MnIr₄ (I4/m) / r2SCAN meta-GGA (remark: not the ground state) / lattice constant a 6.043 angstrom / c 3.848 angstrom / density ρ 19.47 g cm⁻³ / average nearest-neighbor distance 2.680 angstrom / average distance between Mn and its 12 nearest neighbours 2.712 angstrom
Na₂LaTlI₆ (R3) / r2SCAN meta-GGA / lattice constant a 8.180 angstrom / c 22.48 angstrom / density ρ 4.400 g cm⁻³ / average nearest-neighbor distance 3.215 angstrom / shortest Na–X distance (X in the first shell) 3.187 angstrom / longest Na bond length in the first coordination shell 3.305 angstrom
cubic perovskite potassium tantalate / r2SCAN meta-GGA / lattice constant a 3.996 angstrom / density ρ 6.976 g cm⁻³ / average nearest-neighbor distance 2.163 angstrom / shortest O–X distance (X in the first shell) 1.998 angstrom / longest O bond length in the first coordination shell 1.998 angstrom; vs measured: a = 3.989 Å (single crystal), density 7.022 g/cm³ (cubic perovskite, calculated from crystal structure)
tetragonal BaNi₂P₄ / r2SCAN meta-GGA / lattice constant a 6.534 angstrom / c 5.753 angstrom / density ρ 5.119 g cm⁻³ / average nearest-neighbor distance 2.363 angstrom
SrMg₂H₆ (P3̄1m), (112̄0)-plane biaxial strain: -2.25% / HSE06 hybrid DFT / lattice constant a 5.074 angstrom / c 5.014 angstrom / density ρ 2.074 g cm⁻³ / average nearest-neighbor distance 1.978 angstrom / shortest Sr–X distance (X in the first shell) 2.391 angstrom / longest Sr bond length in the first coordination shell 2.404 angstrom
CoNi₂Ag (R3̄m) / r2SCAN meta-GGA / lattice constant a 2.596 angstrom / c 25.42 angstrom / density ρ 9.544 g cm⁻³ / average nearest-neighbor distance 2.484 angstrom
Hf₃SSe₄Te (P3m1), +1% axial strain in the [112̄0] direction / r2SCAN+D3(BJ) / lattice constant a 3.765 angstrom / c 18.77 angstrom / density ρ 7.245 g cm⁻³ / average nearest-neighbor distance 2.660 angstrom / shortest Te–X distance (X in the first shell) 2.865 angstrom / longest Te bond length in the first coordination shell 2.874 angstrom
Ag2FeSnS4 (Fmm2) / DFT (PBEsol) / lattice constant a 7.753 angstrom / b lattice parameter 7.762 angstrom / c 11.60 angstrom / density ρ 4.935 g cm⁻³ / average nearest-neighbor distance 2.334 angstrom / shortest Sn–X distance (X in the first shell) 2.483 angstrom; vs measured: Ag2FeSnS4 (hocartite, I-42m): density 4.77 g/cm³ (calculated for ideal formula, X-ray cell)
KErTe₂ (R3̄m) / DFT (PBEsol) (remark: doubtful) / lattice constant a 4.395 angstrom / c 24.51 angstrom; vs measured: a = 4.41, c = 24.27 Å (diffraction)
MgZn₃O₄ (P3m1), +2.25% axial strain in the [0001] direction / r2SCAN meta-GGA / lattice constant a 3.227 angstrom / c 10.60 angstrom / density ρ 4.941 g cm⁻³ / average nearest-neighbor distance 1.977 angstrom / shortest Mg–X distance (X in the first shell) 1.963 angstrom / longest Mg bond length in the first coordination shell 1.987 angstrom
KBr2 (C2/m) / DFT (PBEsol) / lattice constant a 8.762 angstrom / b lattice parameter 4.905 angstrom / c 11.96 angstrom / density ρ 2.715 g cm⁻³ / average nearest-neighbor distance 2.899 angstrom / β (conventional cell) 108.9 degrees
MnIrCoGe (F-43m), at 6 GPa / r2SCAN meta-GGA / lattice constant a 5.872 angstrom / density ρ 12.42 g cm⁻³ / average nearest-neighbor distance 2.543 angstrom / shortest Co–X distance (X in the first shell) 2.543 angstrom / longest Co bond length in the first coordination shell 2.543 angstrom / ΔV/V -2.588 %